Simulation summary

Q: What does rSCAN give for MoWO6 (P4mm) (remark: doubtful: it includes the strain energy of another functional's geometry)?
A: The heat of formation is -2.18 eV/atom.

Q: What does PET-OMAD-S (machine-learned potential) give for MgScZr6Si8 (C2)?
A: The heat of formation is -0.87 eV/atom.

Task: estimate the SevenNet-0 (machine-learned potential) result for orthorhombic Zn3MgKAsO3 (Amm2, #38).
Answer: heat of formation -1.15 eV/atom

Q: What does DFT (PBEsol) give for ZrWSi (Ima2)?
A: The heat of formation is -0.47 eV/atom.

Task: estimate the DFT (PBEsol) result for trigonal Nb2Ta2CN3 (P3m1, #156).
Answer: heat of formation -1.13 eV/atom

Task: estimate the DFT (PBEsol) result for RbKAg8Te3Se3 (Pmm2).
Answer: heat of formation -0.27 eV/atom

When CuAsS (Pnma) is measured, the formation enthalpy is -64.3 kJ/mol (at 298 K, by electromotive force measurements).
Q: What does DFT (LDA) give for lautite (CuAsS) (remark: doubtful: it includes the strain energy of another functional's geometry)?
A: The heat of formation is -0.18 eV/atom.

Q: What does optB86b-vdW give for orthorhombic TiNiGeV (Pmn2_1, #31) (remark: doubtful: it includes the strain energy of another functional's geometry)?
A: The heat of formation is -0.35 eV/atom.

Task: estimate the DFT (PBEsol) result for VMnP (P4/nmm) (remark: doubtful: it includes the strain energy of another functional's geometry).
Answer: heat of formation -0.77 eV/atom

Q: What does DFT (LDA) give for In2Al2PAs3 (Cm) (remark: doubtful: it includes the strain energy of another functional's geometry)?
A: The heat of formation is -0.36 eV/atom.

Q: What does DFT (PBE) give for monoclinic Al3As2PO12 (C2, #5) (remark: doubtful: it includes the strain energy of another functional's geometry)?
A: The heat of formation is -2.12 eV/atom.

Q: What does optB88-vdW give for monoclinic BaNCSI (P2_1/m, #11)?
A: The heat of formation is -1.14 eV/atom.

Q: What does DFT (PBEsol) give for monoclinic MoW2SiGe5 (C2, #5)?
A: The heat of formation is -0.08 eV/atom.

Experiment gives RuS2 (cubic, Pa-3) a formation enthalpy of -205.9 kJ/mol (298 K).
Task: estimate the PBE+rVV10L result for orthorhombic RuS2 (Pnnm, #58) (remark: doubtful: it includes the strain energy of another functional's geometry).
Answer: heat of formation -0.63 eV/atom

Q: What does DFT (LDA) give for orthorhombic Ta2AsP (Imm2, #44) (remark: doubtful: it includes the strain energy of another functional's geometry)?
A: The heat of formation is -0.80 eV/atom.

Task: estimate the DFT (PBE) result for monoclinic Zn2CdMgO4 (Pm, #6).
Answer: heat of formation -1.59 eV/atom

Task: estimate the PBE+D3 result for monoclinic Al2In2SiO8 (C2/m, #12).
Answer: heat of formation -2.34 eV/atom

Q: What does MACE-MPA-0 (machine-learned potential) give for YScTa2O8 (P1)?
A: The heat of formation is -3.35 eV/atom.

Q: What does PET-MAD-S 1.6 (machine-learned potential) give for monoclinic Zn6SeSTe4 (C2, #5)?
A: The heat of formation is -0.68 eV/atom.

Task: estimate the PET-OMAD-S (machine-learned potential) result for orthorhombic Pb5S4Se (Immm, #71).
Answer: heat of formation -0.54 eV/atom

Q: What does PET-OMat-S (machine-learned potential) give for monoclinic Zr3CN2 (P2_1/m, #11)?
A: The heat of formation is -1.56 eV/atom.

Task: estimate the DFT (r2SCAN) result for trigonal SnGe2SeTe2 (P3m1, #156).
Answer: heat of formation -0.15 eV/atom

Task: estimate the DFT (r2SCAN) result for monoclinic MgNa2SiO4 (Pc, #7).
Answer: heat of formation -2.72 eV/atom

Task: estimate the DFT (PBE) result for cubic Sn4Au4Sc3Lu (P-43m, #215).
Answer: heat of formation -0.77 eV/atom